DFT results

## Cs2F6NiPd [No. 164]
r2SCAN+U results
maximum atomic magnetic moment μ_max: 1.75 μB
saturation magnetization: 0.00 T
energy by which FM order is favored over the best competing order: -101 meV per magnetic atom

## pyrite-type MnTe2 [No. 205]
r2SCAN+rVV10 results
maximum atomic magnetic moment μ_max: 4.36 μB
saturation magnetization: 0.00 T
energy by which FM order is favored over the best competing order: -110 meV per magnetic atom
expt.: ordered moment 4.28 μB (for Mn, 4 K, neutron diffraction)

## KO4Pt2 [No. 88]
DFT-r2SCAN results
remark: the magnetic order is undecided
maximum atomic magnetic moment μ_max: 0.07 μB
saturation magnetization: 0.04 T
magnitude of the spin polarisation of the Fermi-level density of states: 16 %
energy by which FM order is favored over the best competing order: 0.0 meV per magnetic atom

## Fe4MgMoO8 [No. 12]
r2SCAN+U results
maximum atomic magnetic moment μ_max: 3.73 μB
saturation magnetization: 0.00 T
energy by which FM order is favored over the best competing order: -164 meV per magnetic atom

## LaGdPd6 [Fm-3m]
DFT-r2SCAN results
remark: the magnetic order is undecided
maximum atomic magnetic moment μ_max: 7.03 μB
saturation magnetization: 0.00 T
magnitude of the spin polarisation of the Fermi-level density of states: 0.0 %
energy by which FM order is favored over the best competing order: -2 meV per magnetic atom

## Li2MnOSe [No. 131]
DFT-r2SCAN results
maximum atomic magnetic moment μ_max: 3.89 μB
saturation magnetization: 0.00 T
energy by which FM order is favored over the best competing order: -74 meV per magnetic atom

## CaFeH6Na [No. 216]
DFT-r2SCAN results
maximum atomic magnetic moment μ_max: 0.83 μB
saturation magnetization: 0.00 T
energy by which FM order is favored over the best competing order: -1 meV per magnetic atom

## LiV3O4 [Pm-3m]
r2SCAN+U results
maximum atomic magnetic moment μ_max: 1.96 μB
saturation magnetization: 0.00 T
magnitude of the spin polarisation of the Fermi-level density of states: 0.0 %
energy by which FM order is favored over the best competing order: -242.4 meV per magnetic atom

## CaH8Mn2O8 [No. 88]
r2SCAN+U+rVV10 results
maximum atomic magnetic moment μ_max: 3.35 μB
saturation magnetization: 0.00 T
energy by which FM order is favored over the best competing order: -9 meV per magnetic atom

## Al4Cu3O12Y [No. 206]
DFT-r2SCAN results
remark: the magnetic order is undecided
maximum atomic magnetic moment μ_max: 0.90 μB
saturation magnetization: 0.33 T

## K5O8Ti3 [No. 2]
r2SCAN+rVV10 results
maximum atomic magnetic moment μ_max: 0.41 μB
saturation magnetization: 0.00 T
energy by which FM order is favored over the best competing order: -6 meV per magnetic atom

## CCa2Mn2Si2 [No. 12]
DFT-r2SCAN results
maximum atomic magnetic moment μ_max: 2.41 μB
saturation magnetization: 0.00 T
magnitude of the spin polarisation of the Fermi-level density of states: 0.0 %
energy by which FM order is favored over the best competing order: -132 meV per magnetic atom

## NbSiV [No. 189]
DFT-r2SCAN results
maximum atomic magnetic moment μ_max: 1.24 μB
saturation magnetization: 0.33 T
magnitude of the spin polarisation of the Fermi-level density of states: 19 %
energy by which FM order is favored over the best competing order: 128 meV per magnetic atom

## Au5Mn2 [No. 12]
DFT-r2SCAN results
maximum atomic magnetic moment μ_max: 4.28 μB
saturation magnetization: 0.00 T
magnitude of the spin polarisation of the Fermi-level density of states: 0.0 %
energy by which FM order is favored over the best competing order: -21 meV per magnetic atom

## dittmarite-type KMnPO4·H2O
r2SCAN+U results
maximum atomic magnetic moment μ_max: 4.21 μB
saturation magnetization: 0.00 T
energy by which FM order is favored over the best competing order: -9 meV per magnetic atom

## CaMnSi [No. 129]
r2SCAN+rVV10 results
maximum atomic magnetic moment μ_max: 3.73 μB
saturation magnetization: 0.00 T
energy by which FM order is favored over the best competing order: -299 meV per magnetic atom
expt.: ordered moment 3.27 μB (powder, for Mn, neutron diffraction)